Calculated properties

With r²SCAN+rVV10, we obtain for hexagonal Cs2RbTh6Ga14 (space group P6/mmm) a heat of formation of -0.59 eV/atom. Calculations on rhombohedral Sc2GeAs (space group R-3m) with r2SCAN meta-GGA yield a net magnetic moment μ of 0.00 μB per atom. Calculations on monoclinic Na2In2Te3 (space group C2/m) with r2SCAN meta-GGA yield a net magnetic moment μ of 0.00 μB per atom. With Boltzmann equation in PET-MAD, on a structure that the potential relaxed and DFT didn't, we obtain for cubic TaNiGa (space group F-43m) (temperature: 300) a direction-averaged lattice thermal conductivity at 300 K from the phonon BTE with a machine-learning interatomic potential of 20.43 W/(m·K), a lattice thermal conductivity (LTC) along the highest-LTC direction, MLFF-based BTE, 300 K of 20.43 W/(m·K), a lattice thermal conductivity along the least conductive direction at 300 K (BTE, machine-learned potential) of 20.43 W/(m·K), a κL,max/κL,min at 300 K (MLIP, BTE) of 1.00, an average isotopically pure lattice thermal conductivity at 300 K (BTE, machine-learning potential) of 20.64 W/(m·K) and a mode-averaged relative phonon linewidth ⟨Γ/ω⟩ (MLFF + BTE, 300 K) of 0.58 %. With r2SCAN meta-GGA, we obtain for SrZnO2 (space group P4/mmm) a heat of formation of -2.16 eV/atom. With r2SCAN meta-GGA, we obtain for the (001) monoclinic Y2GeSi surface (space group P21/m) (remark: on (001), next to Si and Y) a DFT-r2SCAN energy of side-by-side N2 dissociation products of -2.54 eV. With HSE06 hybrid DFT, we obtain for RbGa2Al5O2N6 (space group I-4m2) a computed band gap Eg of 4.62 eV. Calculations on Sr4TaN4 (space group P-1) with r2SCAN meta-GGA yield a computed band gap Eg of 0.24 eV. Calculations on hexagonal Ti4InC3 (space group P63/mmc) with r2SCAN meta-GGA yield a calculated density of 5.65 g/cc, an energy relative to the most stable decomposition products of 1 meV/atom, an atomization energy per atom of 6.41 eV/atom and a Fermi-level density of states of 0.26 per eV per atom. Calculations on monoclinic GdZn2RuN16H32Cl8 (space group P2/m) with HSE06 hybrid DFT yield a computed band gap Eg of 0.81 eV. Calculations on the (001) tetragonal Sr4LaAsSe4 surface (space group P42/m) with r²SCAN+rVV10 yield a surface energy of 0.56 J/m². With r²SCAN+rVV10, we obtain for Yb6Mg2Sb2Te5 (space group R-3m) a heat of formation of -1.50 eV/atom. Calculations on cubic Ca3Rh4Ge13 (space group Pm-3n) with r2SCAN meta-GGA yield a net magnetic moment μ of 0.00 μB per atom. Calculations on triclinic MgNb4O10 (space group P1) with r2SCAN meta-GGA yield a calculated density of 5.21 g/cc, an energy relative to the most stable decomposition products of 73 meV/atom and an atomization energy per atom of 6.54 eV/atom. With r²SCAN+U+rVV10, we obtain for the (001) triclinic Cs2Ni5Al2V2O14 surface (space group P-1) a surface energy of 0.17 J/m². Calculations on the (001) surface of needle-like SrHfSe3 (space group Pnma) with r²SCAN+rVV10 yield a surface energy of 0.70 J/m². Calculations on the (010) double perovskite La2MgZrO6 surface (against: GaAs) with r2SCAN meta-GGA yield an ionisation potential from a semi-local functional of 6.30 eV and an electron affinity (semilocal DFT) of 1.51 eV. With DFT (PBEsol), we obtain for Ba2Ca13Pt6In3 (space group C2/m) a G-modulus of 19 GPa and a Young's modulus of 49 GPa. In experiments on KGaO2 (Pbca), the volume is 15.07 Å³/atom (diffraction). With rev-vdW-DF2, we obtain for tetragonal potassium metagallate (space group I-42d) a cell volume per atom of 15.2 A^3/atom. Calculations on hexagonal NbNi6Al (space group P63/mmc) with r2SCAN meta-GGA yield a net magnetic moment μ of 0.00 μB per atom. Calculations on K3VO4 (space group P213) with r²SCAN+U yield a calculated density of 2.73 g/cc and an energy relative to the most stable decomposition products of 17 meV/atom. With r²SCAN+U, we obtain for the (001) monoclinic Sc3IrV4O16 surface (space group C2/m) a ΔE_ads(H2O) at a metal/metalloid cation site of -1.37 eV, a ΔE_ads(NH3) at a metal/metalloid cation site of -1.38 eV and a cation-site adsorption energy of H2O relative to that of NH3 of 0.01 eV. With r2SCAN meta-GGA, we obtain for Li4WO5 (space group P-1) a heat of formation of -2.40 eV/atom. Calculations on triclinic (As4S5)(S8)3 (space group P1) with r²SCAN+rVV10 yield a cell volume per atom of 27.7 A^3/atom. With r2SCAN meta-GGA, we obtain for orthorhombic NiPtSi (space group Pnma) a G-modulus of 63 GPa and a Young's modulus of 173 GPa. Calculations on Nb3Ag (space group C2/m) with r2SCAN meta-GGA yield a cell volume per atom of 17.9 A^3/atom. With the study of adsorption in BEEF-vdW (on RPBE's structures), we obtain for the (001) tetragonal La3SmInSbAs3 surface (space group P4/nmm) (slab: large) a BEEF-vdW ensemble uncertainty in the H adsorption energy of 0.10 eV, a BEEF-vdW ensemble spread in ΔE_ads(CO) of 0.16 eV and a standard deviation of E_ads(H) − E_ads(CO) over the BEEF-vdW ensemble of 0.14 eV. In the lab, BaCN2 (phase not stated) shows a formation enthalpy of -63.6 kcal/mol (298 K). With r2SCAN meta-GGA, we obtain for BaCN2 (space group I4/mcm) a heat of formation of -0.94 eV/atom. Calculations on monoclinic Ru22H3 (space group P21/m) with r2SCAN meta-GGA yield a cell volume per atom of 12.4 A^3/atom. Calculations on the (101) surface of BaAl4 (space group I4/mmm) with r2SCAN meta-GGA yield a surface energy of 0.89 J/m². Calculations on SrSiP2 (space group I-42d) with HSE06 hybrid DFT yield a computed band gap Eg of 1.93 eV. Calculations on orthorhombic Ba5MgSc2Mo2O15 (space group Immm) with HSE06 (on a learned potential's structures, which DFT didn't relax again where its forces were small, with any size correction from that potential's own relaxations, and in HSE06's lattice) yield a HSE06 diffusion barrier for interstitial hydrogen along the most favourable path of 0.32 eV.